First-principles data

Co1 Fe1 Mn1 Ni1 (space group No. 47), in the MnFePtNi lattice by DFT (PBE) => magnetization M 2.13 μB per atom [observed: unstrained Co1 Fe1 Mn1 Ni1 (fcc, Fm-3m): saturation moment per atom = 0.19 μB (as-cast, not at 0 K)]
Cd2 Pt1 (space group No. 225), in the PtGa2 lattice by DFT (PBE) => C44 0.72 GPa
T′-La2PdO4 (space group I4/mmm), at 6 GPa by DFT (PBE) => atomic volume 14.4 Å³ per atom [observed: La2PdO4 (I4/mmm) at ambient pressure: volume = 14.82 Å³/atom (diffraction)]
Al1 As2 In2 N1 (space group No. 156), external pressure of 4.5 GPa by DFT (PBE) => atomic volume 21.1 Å³ per atom